PBE predicts that As<sub>4</sub>Cr<sub>3</sub>Ru<sub>5</sub> (Pm) has an energy of formation of -0.11 eV per atom.
r2SCAN+U gives NiVCl6 (R-3) an energy of formation of -1.05 eV per atom.
HSE06 predicts that tribasic sodium phosphate (P-43m) has a calculated least direct gap of 5.41 eV.
vdW-DF3-opt2 gives ordered P<sub>2</sub>Se<sub>2.5</sub>S<sub>0.5</sub> (Cm) a volume of 24.7 Å³ per atom.
r2SCANh predicts that CuBS2 (Pmc21) has a volume of 14.1 Å³ per atom.
r2SCAN+rVV10 predicts that Ba<sub>2</sub>ClP (R-3m) has a calculated band gap of 1.33 eV.
r²SCAN predicts that VCuZn2Ga2 (P4/mmm) has a largest atomic moment of 0.52 μB, a magnetisation of 0.06 T, a size of the spin polarisation at Fermi level of 21 % and a lead of parallel spins over the best other order of 1 meV per magnetic atom.
HSE06 gives O<sub>8</sub>Pd<sub>2</sub>Th<sub>3</sub> (I4/mmm) a calculated band gap of 2.50 eV.
r²SCAN gives lead(II) carbonate (R3m) an electronic permittivity of 4.08.
r2SCAN+rVV10 predicts that BrIrTe (P6<sub>3</sub>mc) has a net moment of 0.00 μB per atom.
r²SCAN gives Pd<sub>2</sub>Si<sub>2</sub>U (I4/mmm) a largest atomic moment of 2.38 μB, a magnetisation of 0.00 T, a size of the spin polarisation at Fermi level of 0.0 % and a lead of parallel spins over the best other order of -69 meV per magnetic atom. Experiment gives Pd2Si2U (I4/mmm) an ordered moment of 2.2 μB (for U, give or take 0.1, at 5 K, by neutron diffraction, on a single crystal).
PBE gives DyPdGa2 (Cmcm) a volume of 18.7 Å³ per atom.
r²SCAN gives Ra2AcTaO6 (C2/m) a volume of 17.4 Å³ per atom.
r²SCAN gives alpha-tin(II) selenide (Pnma) a density of 5.80 g/cm³, an energy above competing phases of -90 meV/atom and a cohesive energy of 3.33 eV/atom. Experiment gives it a density of 6.179 g/cm³ (orthorhombic, 300 K) and a cohesive energy of 619 kJ/mol (heats of formation).
r2SCAN+rVV10 predicts that ordered Cs<sub>0.5</sub>Rb<sub>0.5</sub>SnI<sub>3</sub> (Fm-3m) has a density of 4.35 g/cm³, an energy above competing phases of 47 meV/atom and a cohesive energy of 2.73 eV/atom.
PBE predicts that As<sub>2</sub>BaBe (P2<sub>1</sub>/m) has an energy of formation of -0.67 eV per atom.